PBEsol+SOC gives V2MoSe2Te4 (space group P3m1) an average DOS within approximately ±0.2 eV of the Fermi level of 0.413 states/eV per atom, a highest spin magnetic moment among all atomic sites of 0.858 μB and a magnitude of the largest atomic orbital magnetic moment of 0.019 μB.
DFT-HSE06 gives Zr3Hf3GeSi2 (space group P-62m) an average DOS within approximately ±0.2 eV of the Fermi level of 0.354 states/eV per atom.
HISS predicts that Al2TaC2 (space group Immm) (at 1.5 GPa) has an average DOS within approximately ±0.2 eV of the Fermi level of 0.215 states/eV per atom.
DFT-r2SCAN predicts that Ti4RuPd (space group P4/mmm) has an average DOS within approximately ±0.2 eV of the Fermi level of 0.651 states/eV per atom.
DFT-r2SCAN gives InGaAsSb (space group P3m1) an average DOS within approximately ±0.2 eV of the Fermi level of 0.081 states/eV per atom.
mBEEF gives ZrWGe (space group P4/nmm) an average DOS within approximately ±0.2 eV of the Fermi level of 0.619 states/eV per atom.
DFT-r2SCAN gives Cu3Rh2PtNi2 (space group Cm) an average DOS within approximately ±0.2 eV of the Fermi level of 0.957 states/eV per atom, a spin polarization near the Fermi level of -42.53 % and a highest spin magnetic moment among all atomic sites of 0.850 μB.
DFT-HSE06 predicts that PdLi8 (space group I4/mmm) has an average DOS within approximately ±0.2 eV of the Fermi level of 0.311 states/eV per atom.
AM05 predicts that LuHfNi2Ga4 (space group Amm2) has an average DOS within approximately ±0.2 eV of the Fermi level of 0.241 states/eV per atom.
DFT (LDA) predicts that 1T-niobium diselenide ([11-20] axis strained uniaxially by +1.2%) has an average DOS within approximately ±0.2 eV of the Fermi level of 0.550 states/eV per atom, a mean magnitude of the group velocity on the Fermi surface of 5.067 10⁵ m/s, an elastic strain energy of 1.306 meV per atom and a uniaxial stress (+ tensile, − compressive) of 1.641 GPa.
DFT-PBEsol predicts that Lu2NiAl4Si2 (space group I4/mmm) has an average DOS within approximately ±0.2 eV of the Fermi level of 0.318 states/eV per atom.
DFT-PBEsol gives tetragonal Mn3Ga (remark: not the ground state) an average DOS within approximately ±0.2 eV of the Fermi level of 1.081 states/eV per atom, a mean magnitude of the group velocity on the Fermi surface of 1.991 10⁵ m/s, a spin polarization near the Fermi level of 37.47 % and a highest spin magnetic moment among all atomic sites of 1.899 μB. When it is measured, the ordered moment is 3 μB (powder, for Mn, neutron diffraction).
DFT-PBEsol predicts that Ta4Mo3Ir (space group Pmmm) ((001) in-plane biaxial strain of +2.4%) has an average DOS within approximately ±0.2 eV of the Fermi level of 0.567 states/eV per atom, an elastic strain energy of 21.09 meV per atom and a mean in-plane stress σ_∥ (positive = tensile) of 8.349 GPa.
DFT-HSE06 gives Zr2FeIr2CoAl2 (space group P-4m2) (+0.5% uniaxial strain along [001]) an average DOS within approximately ±0.2 eV of the Fermi level of 0.109 states/eV per atom, a spin polarization near the Fermi level of 100 % and a highest spin magnetic moment among all atomic sites of 1.611 μB.
OFR2 predicts that MgRh2Zn3Si2 (space group P3m1) has an average DOS within approximately ±0.2 eV of the Fermi level of 0.187 states/eV per atom.
optB88-vdW predicts that Pd3Cd (space group Pm-3m) has an average DOS within approximately ±0.2 eV of the Fermi level of 1.037 states/eV per atom and a mean magnitude of the group velocity on the Fermi surface of 3.629 10⁵ m/s.
vdW-DF-cx gives Co2Ga3 (space group P-3m1) (uniaxial [0001] strain of +2%, laterally clamped) an average DOS within approximately ±0.2 eV of the Fermi level of 0.848 states/eV per atom.
LDA (VWN) predicts that molybdenum disulfide (space group P63mc) has an average DOS within approximately ±0.2 eV of the Fermi level of 0.406 states/eV per atom.
DFT-HSE06 predicts that SrAuO2 (space group R-3m) has an average DOS within approximately ±0.2 eV of the Fermi level of 1.382 states/eV per atom, a mean magnitude of the group velocity on the Fermi surface of 1.484 10⁵ m/s, an elastic constant C11 of 39.84 GPa, an elastic constant C12 of 71.20 GPa, an elastic constant C13 of 52.55 GPa and an elastic constant C33 of 137.6 GPa.
DFT-PBEsol gives full-Heusler Co2FeAl ((110) in-plane biaxial strain of +1.6%) an average DOS within approximately ±0.2 eV of the Fermi level of 0.278 states/eV per atom, a mean magnitude of the group velocity on the Fermi surface of 6.056 10⁵ m/s, a spin polarization near the Fermi level of 54.52 %, a highest spin magnetic moment among all atomic sites of 2.711 μB, a magnetocrystalline anisotropy energy (positive for an easy axis) of -0.012 meV per atom and a K_MCA (> 0 for an easy axis) of -0.173 MJ/m³. As measured, CoFe0.5Al0.5 (Pm-3m) has an ordered moment of 2.68 μB (film, 10 nm, for Fe, 300 K, XMCD sum rules).
SCAN+rVV10 predicts that ScTiZr6 (space group P-6m2) has an average DOS within approximately ±0.2 eV of the Fermi level of 0.739 states/eV per atom.
DFT-PBEsol gives NaCl-type gallium arsenide (lattice fixed to that of GaP) an average DOS within approximately ±0.2 eV of the Fermi level of 0.475 states/eV per atom and a mean magnitude of the group velocity on the Fermi surface of 10.11 10⁵ m/s.
DFT-r2SCAN predicts that Heusler Co2FeSi ([111] axis strained uniaxially by +1.5%) has an average DOS within approximately ±0.2 eV of the Fermi level of 0.147 states/eV per atom, a spin polarization near the Fermi level of 84.59 % and a highest spin magnetic moment among all atomic sites of 3.188 μB. Measurements on unstrained Co2FeSi (L2_1 full Heusler, Fm-3m) find an ordered moment of 2.6 μB (for Fe, 300 K, XMCD at L2).
DFT-HSE06 gives Fe3Co3Ni4 (space group P3m1) an average DOS within approximately ±0.2 eV of the Fermi level of 0.355 states/eV per atom, a spin polarization near the Fermi level of -38.07 % and a highest spin magnetic moment among all atomic sites of 3.155 μB.
DFT-PBEsol gives Hf2Ni3CuGa2 (space group P3m1) an average DOS within approximately ±0.2 eV of the Fermi level of 0.459 states/eV per atom.
optB88-vdW gives Nb2Ir2In (space group P4/mbm) (lattice fixed to that of Nb2Co2In) an average DOS within approximately ±0.2 eV of the Fermi level of 0.577 states/eV per atom.
DFT-HSE06 predicts that NiCo2CuSn4 (space group C2/m) has an average DOS within approximately ±0.2 eV of the Fermi level of 0.390 states/eV per atom.
DFT (LDA) gives Mn2CoPb (space group F-43m) (lattice fixed to that of Mn2CoGe) (remark: doubtful) an average DOS within approximately ±0.2 eV of the Fermi level of 1.267 states/eV per atom, a mean magnitude of the group velocity on the Fermi surface of 1.042 10⁵ m/s, a spin polarization near the Fermi level of 66.96 % and a highest spin magnetic moment among all atomic sites of 2.796 μB.
DFT-PBEsol predicts that SnGeC4 (space group Cm) has an average DOS within approximately ±0.2 eV of the Fermi level of 0.176 states/eV per atom.
DFT-PBEsol predicts that CaAgSe2 (space group P4/mmm) has an average DOS within approximately ±0.2 eV of the Fermi level of 0.360 states/eV per atom and a mean magnitude of the group velocity on the Fermi surface of 6.333 10⁵ m/s.
DFT (LDA) predicts that Hf2VWC4 (space group C2/m) has an average DOS within approximately ±0.2 eV of the Fermi level of 0.374 states/eV per atom.
SCAN+rVV10 gives SrCu (space group R-3m) an average DOS within approximately ±0.2 eV of the Fermi level of 0.542 states/eV per atom and a mean magnitude of the group velocity on the Fermi surface of 5.296 10⁵ m/s.